Calculated properties

Ta$_5$Mo$_2$ (space group I4/mmm) was studied in DFT (PBEsol), where its average volume per atom equals 16.9 Å³/atom.
Experiment gives CaNb2O6 (Pbcn) a volume of 12.41 Å³/atom (diffraction). calcium metaniobate (space group C2/m) was studied in PET-MAD-S 1.6+D3(BJ) (machine-learned potential) (remark: doubtful: the cells may differ in a second way, such as a distortion that only some of them made, so their differences needn't come from the stated change), where its average volume per atom equals 13.6 Å³/atom.
Within optPBE-vdW, Sn3Ge6Si (space group Cm) is found to have an electronic DOS in a window of about ±0.4 eV centered on the Fermi energy of 0.076 states/eV per atom.
Within DFT (PBEsol), TiNbRu$_2$(110) (space group P4/mmm) (8.6 Å film) (remark: doubtful) is found to have an electronic DOS in a window of about ±0.2 eV centered on the Fermi energy of 0.782 states/eV per atom.
Within PET-OMat-S (machine-learned potential), Ba$_3$Hf$_3$As$_5$P (space group Cm) is found to have a VRH shear modulus G of 38.63 GPa, a polycrystalline Young's modulus (Hill) of 96.99 GPa, a highest Γ-point phonon frequency of the simulation cell of 253.0 cm^-1, a ΔH$_{mix}$ relative to BaHfAs$_2$ (R$\bar{3}$m) and BaHfP$_2$ (R$\bar{3}$m) of 1.095 meV/atom, a ν (Hill average) of 0.255 and a polycrystalline longitudinal sound velocity of 4.086 km/s.
Within r2SCAN meta-GGA, a neutral tellurium monovacancy (V$_\text{Te}$) (next to 3 Ag and 3 Sb) in silver antimony telluride (space group P$\bar{3}$m1) (36-atom cell) is found to have an electronic DOS in a window of about ±0.4 eV centered on the Fermi energy of 0.381 states/eV per atom.
Within DFT (PBEsol), Na$_2$CdTiO$_4$ (space group I$\bar{4}$) is found to have a Debye characteristic temperature from elastic data of 322.9 K.
Within SevenNet-l3i5 (machine-learned potential), an iron-on-cobalt substitution (Fe$_\text{Co}$) in CoPd$_5$ (space group R32) (1 in 4) is found to have a substitutional energy of -0.33 eV.
Within r2SCAN meta-GGA, an antimony-on-zinc substitution (Sb$_\text{Zn}$) in Rb$_3$ZnH$_5$ (space group I4/mcm) (1 in 4) is found to have a net μ$_{spin}$ per cell of 1 Bohr magnetons and a maximum site-projected spin moment of 0.236 Bohr magnetons.
TiNiSb(110) (space group F$\bar{4}$3m) (12.5 Å film) was studied in vdW-DF-C09, where its work function equals 4.13 eV.
Within HSE06 hybrid DFT, a sulfur-on-boron substitution (S$_\text{B}$) in hexagonal vanadium diboride (1 in 16) is found to have an electronic DOS in a window of about ±0.4 eV centered on the Fermi energy of 0.338 states/eV per atom.
A neutral silicon monovacancy (V$_\text{Si}$) (next to 2 Hf, 9 Si and 3 Ti) in Hf$_2$TiNbSi$_8$ (space group C222) (36-atom cell) was studied in r2SCAN meta-GGA, where its electronic DOS in a window of about ±0.4 eV centered on the Fermi energy equals 0.346 states/eV per atom.
KCuTe(11$\bar{2}$0) (space group P$\bar{6}$m2) (6.6 Å film) was studied in DFT-LDA, where its E$_{vac}$ − E$_{CBM}$ equals 2.83 eV.
A neutral O interstitial in Hf4C3S (space group R-3m) (32-atom cell) was studied in optPBE-vdW, where its electronic DOS in a window of about ±0.4 eV centered on the Fermi energy equals 0.200 states/eV per atom.
Within MACE-MPA-0 (machine-learned potential), a manganese-on-rhodium substitution (Mn$_\text{Rh}$) in Ir$_3$Rh$_2$ (space group I4/mmm) (1 in 10) is found to have a substitutional energy of -0.43 eV.
Within HSEsol, WTi$_2$C$_2$Si (space group P6$_3$/mmc) is found to have an electronic DOS in a window of about ±0.4 eV centered on the Fermi energy of 0.345 states/eV per atom.